r²SCAN+rVV10 predicts that Ge<sub>2</sub>TiO<sub>6</sub> in P-3m1 (with the lattice vectors of Hf<sub>2</sub>TiO<sub>6</sub>) has a computed smallest direct gap of 1.252 eV.
WC gives theta-Al2O3 in C2/m a computed smallest direct gap of 4.839 eV. In experiments on Al2O3 (R-3c), the band gap is 8.8 eV.
HSE06@PBE gives PbCaHf2O6 in Pmm2 a computed smallest direct gap of 4.841 eV.
HSE06@PBE predicts that bridgmanite (MgSiO<sub>3</sub>) in Pnma (uniaxial strain ∥ [100]: +1.5%, transverse dimensions constant) has a computed smallest direct gap of 7.643 eV. Experiment gives unstrained MgSiO3 (enstatite, Pbca) a band gap of 8.8 eV (300 K, normal-incidence specular reflectance).
r2SCAN gives Ge<sub>2</sub>STe in Cm (pressurized to 8 GPa) a computed smallest direct gap of 0.238 eV.
HSE06 gives SnHf<sub>2</sub>SiO<sub>8</sub> in I-4m2 a computed smallest direct gap of 5.315 eV.
r2SCAN predicts that a two-dimensional (2D) nanosheet of ZrS<sub>2</sub> (biaxially strained in plane by +1.5%) has a computed smallest direct gap of 2.054 eV.
optB88-vdW predicts that Mo<sub>4</sub>SeTe<sub>7</sub> in P3m1 has a computed smallest direct gap of 0.556 eV.
PBEsol predicts that a two-dimensional (2D) nanosheet of Sn<sub>2</sub>HfSe<sub>6</sub> has a computed smallest direct gap of 0.840 eV.
HSE06@PBE predicts that Sn3SiO8 in Immm (+2.25% biaxial strain in the (001) plane) has a computed smallest direct gap of 2.825 eV.
PBE predicts that Al<sub>8</sub>P<sub>7</sub>Sb in Cm has a computed smallest direct gap of 0.558 eV.
PBE predicts that TaScO<sub>4</sub> in Cmc2<sub>1</sub> ((100)-plane biaxial strain: +0.8%) has a computed smallest direct gap of 3.482 eV.
PBE gives gamma-Si<sub>3</sub>N<sub>4</sub> a computed smallest direct gap of 3.469 eV. In experiments on it, the band gap is 4.8 eV (c (cubic)).
PBEsol+D3+SOC predicts that CdZnTe2 in P3m1 (+2% biaxial strain in the (0001) plane, other dimensions held) has a computed smallest direct gap of 0.236 eV.
WC predicts that LuYLa<sub>2</sub>O<sub>6</sub> in Pm has a computed smallest direct gap of 3.694 eV.
r2SCAN gives YIn<sub>3</sub>Ga<sub>2</sub>N<sub>6</sub> in Amm2 a computed smallest direct gap of 0.865 eV.
LDA predicts that TaBiCa<sub>2</sub>O<sub>6</sub> in Pmm2 has a computed smallest direct gap of 1.951 eV.
PBE0 gives SnHfSSe<sub>3</sub> in P3m1 ((0001)-plane biaxial strain: -1%) a computed smallest direct gap of 2.759 eV.
PBE+D3(BJ) gives hexagonal La<sub>2</sub>O<sub>2</sub>S in P-3m1 a computed smallest direct gap of 3.465 eV.
HSE06 gives TiZrCaSrO<sub>6</sub> in P-42c a computed smallest direct gap of 4.446 eV.
PBE gives Ag2CeAs2 in P-3m1 (-0.5% biaxial strain in the (10-10) plane) a computed smallest direct gap of 0.466 eV.
PBEsol+D3(BJ) gives a sheet of CuInS2 a computed smallest direct gap of 1.432 eV.
PBEsol predicts that layered perovskite TiLaKO<sub>4</sub> ((001)-plane biaxial strain: +0.8%) has a computed smallest direct gap of 2.509 eV. As measured, unstrained TiLaKO4 (P4/nmm) has a band gap of 4.09 eV (powder).
WC predicts that PbHfSr<sub>2</sub>O<sub>6</sub> in P4/mmm has a computed smallest direct gap of 1.716 eV.
LDA predicts that WZ InP has a computed smallest direct gap of 0.494 eV. As measured, InP (P63mc) has a band gap of 1.42 eV (nanostructure, 300 K, photoluminescence).
r²SCAN+D4 predicts that zinc-blende GaSb has a computed smallest direct gap of 0.485 eV. Measurements on it find a band gap of 0.72 eV (cubic, 300 K).
PBE predicts that PbCdSe<sub>2</sub> in P-4m2 has a computed smallest direct gap of 1.136 eV.
r²SCAN+rVV10 gives SnZrSrPbO<sub>6</sub> in P4/mmm (pressurized to 5 GPa) a computed smallest direct gap of 3.307 eV.
HSE06@PBE gives Ba2ZnMoO6 in Fm-3m (at 4 GPa) a computed smallest direct gap of 4.138 eV.
HSEsol predicts that CSiO<sub>4</sub> in P2<sub>1</sub> has a computed smallest direct gap of 7.956 eV.
HSE06@PBE gives β-GaN ((001)-plane biaxial strain: +0.75%) a computed smallest direct gap of 2.647 eV. Experimentally, unstrained GaN (zincblende, F-43m) has a band gap of 3.3 eV (0 K, direct).
PBE gives a two-dimensional (2D) nanosheet of Bi<sub>2</sub>PbTe<sub>4</sub> a computed smallest direct gap of 1.273 eV.